Calculated properties

When Pu2SOBr2 in P-4m2 is calculated with HSE06, the total magnetic moment per atom is 1.67 μ_B/atom.
We ran PBEsol on CrRh6Au in P4/mmm and found that its total magnetic moment per atom is 0.04 μ_B/atom.
We ran r2SCAN on Ca3Fe2O6 in R-3c and found that its total magnetic moment per atom is 0.55 μ_B/atom.
We ran HSE06 on FeCoNi14 in Amm2 and found that its total magnetic moment per atom is 1.04 μ_B/atom.
When D019 MoCo3 (+1% biaxial strain in the (0001) plane) is calculated with PBEsol, the total magnetic moment per atom is 0.19 μ_B/atom.
We ran PBEsol on RhCo6Pt in P4/mmm (-1.5% biaxial strain in the (100) plane) and found that its total magnetic moment per atom is 1.40 μ_B/atom.
When Co5Ga in Cmmm (spins ferromagnetic) is calculated with PBEsol, the total magnetic moment per atom is 1.12 μ_B/atom.
When Cu4Ni2SiGeO10 in Cm (+2.25% uniaxial strain along [001]) is calculated with HSE06, the total magnetic moment per atom is 0.44 μ_B/atom.
In the lab, unstrained Pd3Co (alloy, Fm-3m) shows a saturation moment per atom of 0.85 μB (magnetic induction). We ran r2SCAN on Pd3Co in P63/mmc (+1.5% biaxial strain in the (0001) plane) and found that its total magnetic moment per atom is 0.78 μ_B/atom.
We ran r2SCAN on TmZnAl in P63/mmc and found that its total magnetic moment per atom is 0.52 μ_B/atom.
When Gd3Si7 in Cmmm is calculated with r2SCAN, the total magnetic moment per atom is 2.11 μ_B/atom.
When Ti2Cu3 in I4/mmm (+1% biaxial strain in the (001) plane) is calculated with optB88-vdW, the total magnetic moment per atom is 0.17 μ_B/atom.